Simulation summary

At the DFT-PBEsol level, Fe₂PtNi₉ (space group P4/mmm, No. 123) (+3% biaxial strain in the (001) plane) shows a volume of 11 Å^3/atom.
According to rigid-ion Morse (force field), Ba₂ZrTiO₆ (space group Pmm2, No. 25) (-2.25% biaxial strain in the (001) plane) (remark: doubtful) has a volume of 13 Å^3/atom.
At the DFT (LDA) level, Ag₂ZnGeS₄ (space group I4̄, No. 82) (+0.75% biaxial strain in the (001) plane) shows a volume of 20 Å^3/atom.
At the DFT-r2SCAN level, ZrTa₂C₃ (space group C2/m, No. 12) shows a volume of 12 Å^3/atom.
At the DFT (LDA) level, BeAl (space group P-6m2) (at 4 GPa) shows a volume of 12 Å^3/atom.
At the MACE-MPA-0 (machine-learned potential) level, Au7Cu (space group C2/m) shows a volume of 17 Å^3/atom.
At the DFT-PBEsol level, GaAl₂PAs₂ (space group P3m1, No. 156) (-1% biaxial strain in the (0001) plane) shows a volume of 22 Å^3/atom.
At the DFT-PBE level, 8H-zinc sulphide (-1% biaxial strain in the (0001) plane) shows a volume of 20 Å^3/atom. Experimentally, unstrained ZnS (8-layer polytype, P63mc) has a volume of 19.71 Å³/atom (diffraction).
According to DFT-r2SCAN, Nb₂CGa MAX phase has a volume of 14 Å^3/atom.
According to DFT (LDA), Ag₂I₃ (space group R3̄c, No. 167) (at 3 GPa) (remark: doubtful: it relaxed to a cell whose proportions differ from the given one's by over 8%) has a volume of 27 Å^3/atom.
At the SevenNet-l3i5 (machine-learned potential) level, CuBiO₃ (space group R3̄c, No. 167) shows a volume of 14 Å^3/atom.
According to DFT-PBEsol, ZrSnO₄ (space group C2, No. 5) has a volume of 25 Å^3/atom.
At the DFT-PBE level, WGa₂B₂ (space group Imm2, No. 44) shows a volume of 13 Å^3/atom.
According to DFT-PBE, SrPbZrTiO₆ (space group Pmm2, No. 25) (-3% uniaxial strain along [001]) has a volume of 14 Å^3/atom.
At the rev-vdW-DF2 level, SbNbAs2F2 (space group P-6m2) shows a volume of 18 Å^3/atom.
At the optB88-vdW level, B2 TiRh shows a volume of 15 Å^3/atom. In experiments on TiRh (P4/mmm), the volume is 14.60 Å³/atom (diffraction).